Computed values

We ran r2SCAN on CaAu4Zn9 (I4/mcm) and found that its interband ε2 (3 eV) is 11 and its interband ε2 (5 eV) is 4.4. We ran r2SCAN on CaCm2S4 (I-42d) and found that its sizes of spin moments (with spin-orbit coupling, Cm) is 6.54 μB. When Rh2ZnSn4 (R-3m) is calculated with r2SCAN, the states at Fermi level with spin-orbit coupling is 0.37 per eV per atom. We ran r2SCAN on C12H12N2Te2 (P-1) and found that its r2SCAN gap without the coupling is 1.57 eV. We ran r2SCAN on Y5MgIn4 (P4/mmm) and found that its resistivity times mean free path along worst axis is 45.6 ×10⁻¹⁶ Ω m². When C2H4LiN5O6 (C2/c) is calculated with r²SCAN+rVV10, the electron density of states mass is 9.5 m_e, the effective density of conduction states at 300 K is 7.4e+20 per cm³, the distance to the next conduction band is 0.00 eV, the hole mass is 11 m_e, the hole density of states mass is 9.4 m_e and the effective density of valence states at 300 K is 7.3e+20 per cm³. When troilite iron(II) sulfide is calculated with r2SCAN, the bulk modulus is 85 GPa. Experimentally, FeS (P-62c) has a bulk modulus of 82 GPa (300 K, compression data). We ran r2SCAN on SrCu2Al9 (I41/amd) and found that its colour CIELAB (L*) is 90, its colour CIELAB (a*) is 1, its colour CIELAB (b*) is 2 and its colour CIELAB (C*) is 2.